Calculated properties

compound & symmetry & case & functional & remark & result & measured \\
\hline
InOCl & Pmmn & - & G0W0 with the Bethe-Salpeter equation (from r2SCAN) & - & lowest direct excitonic transition energy from G₀W₀ and the Bethe–Salpeter equation 4.20 eV; calculated excitonic binding energy entering the optical bandgap 0.41 eV & - \\
ordered CdTe0.25S1.75 & R3, no. 146 & - & the study of doping limits (r2SCAN+rVV10, against HSE06's band edges) & - & p-type Fermi-level pinning energy above the valence-band maximum 0.00 eV; E_CBM − E_pin for n-type doping 1.19 eV & - \\
Ta6Nb5V3B8C8 & Cm & (100) surface & r²SCAN & on the first side of (100), O next to Nb, H to C & final-state energy for H2O dissociation onto adjacent sites (r2SCAN) -0.20 eV & - \\
CsZr6Si6Te4Se2I & Cmcm & - & r2SCAN+rVV10 & - & ρ_calc 5.70 g/cm³; energy above the lowest-energy combination of other phases 21 meV atom⁻¹; crystal binding energy relative to isolated atoms 5.20 eV/atom; density of states at the Fermi energy 0.15 per eV per atom & - \\
GaSi3Se & R3m, no. 160 & - & HSE06+D3 & - & calculated minimum direct energy gap 1.75 eV; calculated band gap in the presence of spin-orbit coupling 1.26 eV; ρ_calc 3.64 g/cm³; energy above the lowest-energy combination of other phases 4 meV atom⁻¹ & - \\
chalcopyrite Ga0.5Al0.5N & - & - & HSE & - & calculated energy band gap 4.3 eV & - \\
Zn19Sn(CN2)20 & P1 & - & r²SCAN & - & ρ_calc 3.40 g/cm³; energy above the lowest-energy combination of other phases 17 meV atom⁻¹; crystal binding energy relative to isolated atoms 4.81 eV/atom & - \\
ordered Rb0.5Li0.5MnAs & P4/nmm, no. 129 & - & r²SCAN & - & modulus of rigidity 22 GPa; elastic modulus (E) 53 GPa & - \\
LiMg2Al2PTe4 & C2, no. 5 & - & r²SCAN & - & ρ_calc 3.71 g/cm³; energy above the lowest-energy combination of other phases 63 meV atom⁻¹; crystal binding energy relative to isolated atoms 3.32 eV/atom & - \\
ordered W0.5Mo0.5S2 & Pnma, no. 62 & - & r²SCAN & - & magnetic moment 0.0 μB/atom & - \\
Na2HfTe3 & R-3, no. 148 & - & r2SCAN+rVV10 & - & average volume per atom 29 Å3/atom & - \\
Mo5As2P4 & P-6m2, no. 187 & - & r²SCAN & - & average surface energy of the equilibrium crystal shape 1.14 J/m2; Wulff area fraction of the main facet family 61 %; flatness of the equilibrium crystal shape 3.18; elongation of the equilibrium crystal habit 1; sphericity of the equilibrium crystal shape 0.74; ΔE_f (5 nm particle) -0.376 eV/atom & - \\
M-YTaO4 & C2/c & - & r²SCAN & - & formation energy -3.6 eV/atom & formation enthalpy = -2067 kJ/mol (powder, 298 K, oxide melt solution calorimetry) \\
TaSbO4 & P-1, no. 2 & - & r²SCAN & - & formation energy -2.4 eV/atom & - \\
Rb2NaCeF6 & Fm-3m & - & r2SCAN+U & the magnetic order is undecided & largest atom-resolved magnetic moment 0.93 Bohr magnetons; saturation magnetic polarisation J_s 0.06 T; energetic preference for ferromagnetism over the lowest-lying alternative ordering 0.0 meV per magnetic atom & - \\
Li3La3Ni2Ge & P-62m, no. 189 & - & r²SCAN & - & magnetic moment 0.0 μB/atom & - \\